r²SCAN+D3(BJ) gives KRbRuSe2Cl4 in I-4m2 a calculated band gap Eg of 0.23 eV. PET-OMAD-S (machine-learned potential) gives ZrPd2In in P63/mmc, No. 194 a G_Hill of 41.41 GPa, a VRH-averaged elastic modulus E of 113.1 GPa, a second-order elastic constant C11 of 209.8 GPa, a second-order elastic constant C12 of 119.0 GPa, a second-order elastic constant C13 of 95.89 GPa and a second-order elastic constant C33 of 224.5 GPa. optB88-vdW gives ScIrGa2 in Cmcm, No. 63 (P = 1.5 GPa) an electronic DOS in a window of about ±0.2 eV centered on the Fermi energy of 0.610 states/eV per atom. MACE-MPA-0 (machine-learned potential) predicts that HfRh2Ni in P4/mmm, No. 123 has a formation enthalpy of -0.71 eV atom⁻¹. r2SCAN predicts that NaTl3Br4 in Cmmm (+3% uniaxial strain along [010]) has a lowest zone-center optical phonon frequency (negative if imaginary) of 16.91 cm⁻¹, a one-third of the trace of the high-frequency dielectric tensor of 4.045 and an orientationally averaged refractive index in the long-wavelength limit of 2.011. r2SCAN gives NaAuTe in F-43m, No. 216 a density of 7.446 g/cm³, an average nearest-neighbor distance of 2.931 Å, an a of 6.768 Å and an average nearest-neighbor distance at the 4-coordinate Au site of 2.931 Å. PET-OMat-S (machine-learned potential) predicts that V2Pb in I4/mmm (remark: without LO-TO splitting) has a top zone-centre optical mode of 263 cm⁻¹. LAK predicts that ZrCo2P2 in P-3m1, No. 164 (+2% [11-20] uniaxial strain) has an electronic DOS in a window of about ±0.2 eV centered on the Fermi energy of 0.812 states/eV per atom. BLYP gives Li2PdAl in F-43m, No. 216 a calculated band gap Eg of 0.00 eV. N12 gives MgZr3N in Pm-3m, No. 221 an isotropically averaged Drude plasma energy of 3.571 eV, a direction-averaged ρλ of 17.26 10⁻¹⁶ Ω m², a Poisson's ratio (Hill) of 0.237, a longitudinal sound velocity vl (polycrystalline) of 6.619 km s⁻¹, a shear sound speed (polycrystalline) of 3.887 km s⁻¹ and a Debye characteristic temperature from elastic data of 490.0 K. TM gives α-titanium aluminum carbide 312 a mean atomic volume of 12.6 A^3/atom. HSE06 predicts that Ca3Hg2P4 in C2/m, No. 12 (remark: without LO-TO splitting) has a top zone-centre optical mode of 425 cm⁻¹. HISS+SOC gives In3AlP4 in I-42m (-0.8% biaxial strain in the (100) plane) a calculated band gap Eg of 2.41 eV. When In3AlP4 (alloy, P63mc) is measured, the band gap is 2.05 eV (nanostructure, 300 K, cathodoluminescence). r²SCAN+D3(BJ)-ATM gives Li4OI2 in I4/mmm (on the lattice of Li4OBr2) a static εr of 8.6. PBEsol predicts that AgInSSe in I212121, No. 24 has a mean atomic volume of 25.5 A^3/atom. optB88-vdW predicts that NiAu3Al8 in Pm-3m has a lowest zone-center optical phonon frequency (negative if imaginary) of 87.50 cm⁻¹.